First-principles data

RPBE predicts that MnPSe3 [R-3] (remark: it relaxed far from the starting structure) has a spin moment of Mn of 4.31 μB. Experimentally, MnPSe3 (R-3) has an ordered moment of 4.67 μB (for Mn, give or take 0.15, at 15 K, by neutron total scattering, on a powder).